DFT results

We ran PET-MAD-S 1.6+D3(BJ) (machine-learned potential) on InBN2 (I-42d, No. 122) and found that its volume is 9.5 Å³ per atom.

We ran DFT (PBEsol) on PbSnS3 (C2/m) and found that its volume is 24.3 Å³ per atom.

When FeZn2 (Cmcm, No. 63) is calculated with DFT (PBEsol), the volume is 12.6 Å³ per atom.

We ran DFT (r2SCAN) on CoPt4Zn (P4/mmm, No. 123) and found that its volume is 14.3 Å³ per atom.

We ran DFT (PBEsol) on La2PdGa (P4/mmm, No. 123) and found that its volume is 24.7 Å³ per atom.

When M-type lutetium orthotantalate is calculated with PET-MAD-S 1.6 (machine-learned potential), the volume is 11.8 Å³ per atom. Measurements on LuTaO4 (P2/c) find a volume of 11.92 Å³/atom (diffraction).

We ran r²SCAN+D3(BJ)-ATM+SOC on AgAuN4Te2 (P-1, No. 2) and found that its volume is 26.7 Å³ per atom.

We ran DFT (PBEsol) on SrO2 (Immm) and found that its volume is 14.9 Å³ per atom. Measurements on SrO2 (I4/mmm) find a volume of 13.76 Å³/atom (diffraction).

We ran DFT (r2SCAN) on TaNiCu4 (F-43m) and found that its volume is 12.3 Å³ per atom.

When Li2Mg2InGaO6 (C2) is calculated with hybrid DFT (HSE06), the volume is 9.5 Å³ per atom.

We ran r²SCAN+rVV10 on Ti8Fe2ZnCd (I4/mmm) (+1.5% uniaxial strain along [001]) and found that its volume is 15.5 Å³ per atom.

We ran WC on antifluorite dipotassium telluride and found that its volume is 44.6 Å³ per atom. In the lab, it shows a volume of 45.15 Å³/atom (diffraction).

We ran DFT (r2SCAN) on Ga2Al4AsSb5 (P3m1, No. 156) and found that its volume is 28.1 Å³ per atom.

When Hg4CdSSe4 (Imm2, No. 44) is calculated with PET-OMAD-S (machine-learned potential), the volume is 27.9 Å³ per atom.

When RhTeS2 (C2/m) is calculated with DFT-LDA, the volume is 20.2 Å³ per atom.

When Sn2GaO (R3m, No. 160) is calculated with DFT (PBEsol), the volume is 20.0 Å³ per atom.

We ran SG4 on Na3SeO4H (P-43m, No. 215) and found that its volume is 14.6 Å³ per atom.

We ran DFT (PBEsol) on TiGeO4 (I-4m2, No. 119) (+2.4% (001) biaxial strain) and found that its volume is 11.3 Å³ per atom.

We ran r²SCAN+D3(BJ) on niobium(IV) oxide (NbO2) (R3m, No. 160) and found that its volume is 12.3 Å³ per atom. In experiments on NbO2 (I41/a), the volume is 11.59 Å³/atom (diffraction).

We ran HISS on Sc6Co2NiPt3 (I4mm, No. 107) (remark: doubtful) and found that its volume is 17.1 Å³ per atom.

When HfRuNiZn (Pmmm) is calculated with DFT (PBEsol), the volume is 14.1 Å³ per atom.

We ran hybrid DFT (HSE06) on CaCu2SiP (I4mm, No. 107) and found that its volume is 15.9 Å³ per atom.

We ran hybrid DFT (HSE06) on Ba2Pt2RhAuB4 (C222, No. 21) and found that its volume is 17.8 Å³ per atom.

When Ta4W (R-3m, No. 166) (uniaxial strain ε = -3% along [11-20]) is calculated with EAM (force field), the volume is 17.3 Å³ per atom.

We ran r²SCAN+D4 on Ag4C2S3O3 (Pm) and found that its volume is 17.2 Å³ per atom.

We ran DFT (PBEsol) on Cs2SnCl4I2 (I4/mmm) and found that its volume is 34.9 Å³ per atom.

We ran hybrid DFT (HSE06) on Ga3AsSb2 (P3m1, No. 156) and found that its volume is 26.9 Å³ per atom.

When MgSe (Cm) is calculated with optB88-vdW, the volume is 26.5 Å³ per atom.

When W5Mo4 (I4/mmm, No. 139) (-1% (100) biaxial strain) is calculated with DFT (r2SCAN), the volume is 15.6 Å³ per atom.

We ran GAM on ScHfN2 (R-3m, No. 166) and found that its volume is 11.7 Å³ per atom.

When InGaAsP (I2_12_12_1, No. 24) is calculated with MS1, the volume is 24.3 Å³ per atom.

When Mg2Al2Te4Se (P-3m1, No. 164) (uniaxial strain ε = +0.5% along [1-100]) is calculated with HSE06+D3 (remark: doubtful: the cell may not be fully relaxed), the volume is 28.4 Å³ per atom.